First-principles data

With MACE-MPA-0 (machine-learned potential), we obtain for Ru3Co2Ag5 (space group R-3m, no. 166) (remark: without LO-TO splitting) a highest Γ-point phonon frequency of 220 cm⁻¹.

With mBJ, we obtain for Ba2ScAgO4 (space group P4/mmm, no. 123) a mh* (harmonic average over directions) of 1.162 m_e.

Calculations on Fe6CoPt2Rh (space group P4mm, no. 99) with SevenNet-0 (machine-learned potential) yield a lowest optical-branch frequency at the BZ center (negative for an imaginary mode) of 29.89 cm⁻¹.

Calculations on H4Pb2CuO4I2 (space group P4mm, no. 99) with SCAN yield a largest atomic spin magnetic moment of 0.681 Bohr magnetons.

Calculations on urea (CH4N2O) (space group P-421m) with HISS yield an electron effective mass of 0.80 m_e.

With GGA-PBEsol, we obtain for MgCoGaO4 (space group Imma, no. 74) a formation energy from the elements of -1.92 eV atom⁻¹.

With r²SCAN+rVV10, we obtain for C10H10At2N2Pd (space group C2/m, no. 12) a formation energy from the elements of -0.09 eV atom⁻¹.

With r²SCAN+rVV10, we obtain for TaPd8 (space group I4/mmm, no. 139) a formation energy from the elements of -0.34 eV atom⁻¹.

Calculations on La5CoSn (space group P4/mmm, no. 123) (under biaxial strain of -1.2% in the (001) plane) with r²SCAN yield a perpendicular strain ε⊥ along the (001) normal of 1.328 %.

Calculations on Nb4W2CoAg (space group R-3m, no. 166) with r²SCAN yield a magnetic moment per atom of 0.17 μB per atom.

Calculations on ZrCoSi (space group Pnma, no. 62) (under biaxial strain of +3% in the (100) plane) with rVV10 yield a density of states N(E) averaged over approximately EF ± 0.4 eV of 0.758 states/eV per atom.

Calculations on ScSbRu2O6 (space group C2/m) with mBEEF (remark: doubtful: it includes the strain energy of another functional's geometry) yield a formation energy from the elements of -1.28 eV atom⁻¹.

With DFT-LDA, we obtain for Hf2TaMoS8 (space group P3m1, no. 156) a computed band-gap energy of 0.00 eV.

With r²SCAN, we obtain for B7N5P2 (space group R3m, no. 160) (under biaxial strain of -0.75% in the (11-20) plane) a density of states N(E) averaged over approximately EF ± 0.4 eV of 0.046 states/eV per atom, an elastic strain energy of 1.996 meV atom⁻¹ and an average in-plane normal stress (+ tensile, − compressive) of -5.584 GPa.

With GGA-PBEsol, we obtain for MgZnC (space group P-43m, no. 215) an energy at which optical absorption first reaches 10 per micrometre of 2.262 eV, a reflectivity at 589 nm of 32.75 %, a n(589 nm) of 3.631, an optical constant k at λ = 589 nm of 0.390, a n(193 nm) of 2.101 and an optical constant k at λ = 193 nm of 2.855.

With r²SCAN, we obtain for HfTa (space group Pm-3m, no. 221) (under biaxial strain of -2.25% in the (001) plane) an average volume per atom of 19.9 Å³ per atom.

Calculations on BaZn2As2 (space group P-3m1) (+2% biaxial strain in the (0001) plane) with HSE yield a computed band-gap energy of 0.43 eV. When unstrained BaZn2As2 (tetragonal ThCr2Si2-type (beta), I4/mmm) is measured, the band gap is 0.23 eV (ceramic, four-probe dc conductivity).

Calculations on Mn2IrO4 (space group Imma, no. 74) (Imma-ordered, unlike-pair fraction 62%) with DFT-LDA (remark: not the ground state) yield a magnetic moment per atom of 1.03 μB per atom.

With GGA-PBEsol, we obtain for BaLaTi2O6 (space group P4/mmm) (at 5 GPa) a density of states N(E) averaged over approximately EF ± 0.2 eV of 0.251 states/eV per atom.

With GGA-PBEsol, we obtain for Ga3B5N6Sb2 (space group Pm, no. 6) (2.5 GPa) a distance from boron to the furthest atom in its first coordination sphere of 1.548 Å and a relative volume variation of -8.127 %.

Calculations on La3Rh2ZnGa2 (space group Amm2) with GGA-PBEsol yield an average volume per atom of 22.2 Å³ per atom.

Calculations on M-fergusonite LuNbO4 (+2% [010] uniaxial strain, lateral dimensions fixed) with r²SCAN yield an electron effective mass of 1.84 m_e.

With PET-MAD-S 1.6 (machine-learned potential), we obtain for Sr6SnSiNF (space group F-43m, no. 216) an incompressibility of 41 GPa.

Calculations on PbMn4Se2Te3 (space group I-4m2) with WC yield a magnetic moment per atom of 2.00 μB per atom.